We ran DFT (r2SCAN) on Al1 Mg1 O4 Sc1 (#160) (remark: without LO-TO splitting) and found that its highest Γ-point phonon frequency is 735 cm^-1. Experimentally, Al1 Mg1 O4 Sc1 (alloy, R-3m) has a highest zone-centre phonon of 840 cm⁻¹ (polarised Raman scattering).
When Mn1 S5 Sr2 Y1 (#36) is calculated with DFT (r2SCAN) (remark: without LO-TO splitting), the highest Γ-point phonon frequency is 373 cm^-1.
When FeVO4·H2O (#2) is calculated with r2SCAN+U (remark: without LO-TO splitting), the highest Γ-point phonon frequency is 3564 cm^-1.
We ran DFT (r2SCAN) on Cd1 O4 Zn3 (#156) (remark: without LO-TO splitting) and found that its highest Γ-point phonon frequency is 578 cm^-1.
We ran r2SCAN+rVV10 on FeC6H2O4N2·2H2O (#2) (remark: without LO-TO splitting) and found that its highest Γ-point phonon frequency is 3451 cm^-1.
We ran DFT (r2SCAN) on Cu2 Se1 Si1 Te2 (#36) (remark: without LO-TO splitting) and found that its highest Γ-point phonon frequency is 364 cm^-1.
We ran DFT (r2SCAN) on CaAgF4 (I4/mcm) (remark: without LO-TO splitting) and found that its highest Γ-point phonon frequency is 455 cm^-1.
We ran r2SCAN+U+rVV10 on Co1 F2 O2 (#13) (remark: without LO-TO splitting) and found that its highest Γ-point phonon frequency is 1614 cm^-1.